Simulation summary

Task: estimate the RPA@PBEsol result for Sn2NbTe4 (space group C2/m) (remark: doubtful: it includes the strain energy of another functional's geometry).
Answer: formation energy -0.2 eV/atom

Q: What does HSE03 give for SrAgSn (space group P-6m2)?
A: The density of states within about 0.2 eV of the Fermi level is 0.204 states/eV per atom.

Q: What does PBEsol+SOC give for LaNd2SnO (space group P4/mmm) (remark: doubtful: the cells may be in different spin or electronic states, so their differences needn't come from the stated change)?
A: The net magnetic moment is 1.6 μB/atom.

Q: What does GGA-PBEsol give for RbAuO2 (space group Cmcm)?
A: The volume is 22 Å³/atom.
Experiment gives RbAuO2 (Cmcm) a volume of 20.89 Å³/atom (diffraction).

Task: estimate the GGA-PBEsol result for layered lithium chromite (ε_[0001] = -0.8%, uniaxial) (remark: not the ground state; doubtful).
Answer: hole mass (harmonic mean over directions) 3.543 m_e

Q: What does HISS give for Ni8As2P (space group C2/m) (under biaxial strain of +1.6% in the (001) plane)?
A: The calculated band gap is 0.0 eV.

Q: What does r²SCAN give for Ba4Ge3O10 (space group I4/mmm)?
A: The density is 6.868 g/cm³, the mean distance to the nearest neighbour is 2.128 Å, the lattice constant a is 3.948 Å, the lattice constant c is 28.77 Å and the mean distance from the Ge site to its 6 nearest neighbours is 1.958 Å.

Task: estimate the SevenNet-0 (machine-learned potential) result for CrV2WN4 (space group P-6m2) (P-6m2 order with 9% unlike pairs).
Answer: formation energy -0.7 eV/atom

Task: estimate the BEEF-vdW result for Mn7Ni (space group Pmmm) (remark: doubtful: it includes the strain energy of another functional's geometry).
Answer: formation energy 0.1 eV/atom

Q: What does MACE-MPA-0 (machine-learned potential) give for FePt3Ni12 (space group P4/mmm)?
A: The bulk modulus is 213 GPa.

Q: What does PET-MAD-S 1.6 (machine-learned potential) give for Zr4C2AsSe (space group P-6m2)?
A: The elastic constant C44 is 121.6 GPa, the Poisson's ratio (Hill average) is 0.216, the longitudinal speed of sound in a polycrystal is 6.435 km/s, the transverse speed of sound in a polycrystal is 3.872 km/s and the elastic Debye temperature is 501.4 K.

Q: What does GGA-PBEsol give for Hg3AsI3 (space group Pm)?
A: The bulk modulus is 13 GPa.

Task: estimate the HSE result for aluminium nitride (space group Fm-3m) (uniaxial strain ∥ [001]: +1.5%, transverse dimensions constant).
Answer: calculated band gap 5.8 eV
As measured, unstrained AlN (P63mc) has a band gap of 6.3 eV (direct).

Task: estimate the N12 result for V3W2C2N3 (space group R3m) (remark: doubtful: it includes the strain energy of another functional's geometry).
Answer: formation energy -0.3 eV/atom

Q: What does HSE give for UNi4In (space group F-43m) (ε_[110] = +1.5%, uniaxial)?
A: The net magnetic moment is 0.6 μB/atom.

Task: estimate the AM05 result for NaInSbH (space group P63mc) (remark: doubtful: it includes the strain energy of another functional's geometry).
Answer: formation energy -0.2 eV/atom